compound & space group & system & functional & result & expt. \\
\hline
SrLaCuS3 & Pnma & - & HSE06 & heat of formation -1.92 eV atom⁻¹ & - \\
Sc6Mg2Zn & I4/mmm & (110) surface & LDA & surface formation energy 1.24 J/m² & - \\
HfTaN2 (hafnium tantalum nitride) & P63/mmc & - & r2SCAN & net magnetization 0.00 Bohr magnetons per atom & - \\
In2WO4 (indium tungsten oxide) & P-3m1 & - & r2SCAN with independent particles and HSE06's gap & Abbe number 11.4; difference in optical absorption threshold between polarizations 0.05 eV; independent-particle electronic dielectric constant 4.70; theoretical maximum solar cell efficiency for a film 500 nm thick 0.9 %; absorption coefficient at 589 nm 0.00 per μm & - \\
Bi2S3 & R-3m & - & r2SCAN+D4 & crystallographic density D_x 6.47 g cm⁻³; E_hull (compound itself excluded from the hull) 32 meV atom⁻¹ & Bi2S3 (orthorhombic, Pnma): density 6.78 g/cm³ (298 K) \\
Al10P7Si2 & I-4m2 & - & r2SCAN & heat of formation -0.49 eV atom⁻¹ & - \\
AsNaS2 & Cc & - & r2SCAN+rVV10 & bulk modulus B_0 23 GPa & - \\
Ga2GeN4Zn & Pc & - & r2SCAN & calculated direct band gap 2.14 eV & Ga2GeN4Zn (alloy, P63mc): band gap 3.02 eV \\